Calculated properties

compound; symmetry; case; experiment; method; remark; result
rock salt EuS; -; -; formation enthalpy = -443.5 kJ/mol (rock-salt, 298 K); DFT (PBEsol); -; formation energy from the elements -2.26 eV per atom
Bi12SiO20; I23; -; band gap = 3.25 eV (300 K, photocurrent excitation); HSE06, corrected for spin-orbit coupling; -; computed bandgap 3.29 eV
Ga4SnS7; Pc; -; -; revPBE+D3; D3 may have made this false; formation energy from the elements -0.70 eV per atom
AuSe; C2/m; -; volume = 23.02 Å³/atom (diffraction); hybrid DFT (HSE06); -; cell volume per atom 28.1 Å^3/atom
B1 CaS; -; -; zone-centre LO phonon = 342 cm⁻¹; DFT (LDA); -; "maximum Gamma-point phonon wavenumber with the LO-TO correction 353 cm⁻¹; ω_LO(Γ) 353 cm⁻¹"
NbSe3; P21/m; -; -; rev-vdW-DF2; -; "C33 96.9 GPa; C44 31.9 GPa; C66 18.2 GPa"
LaRu4P12; Im-3; -; -; r²SCANh; -; net spin moment 0.03 μ_B/atom
argyrodite-type Ag7AsS6; -; on the r2SCAN structure; -; DD-r²SCANH with spin-orbit coupling; -; computed direct gap E_g^dir 1.54 eV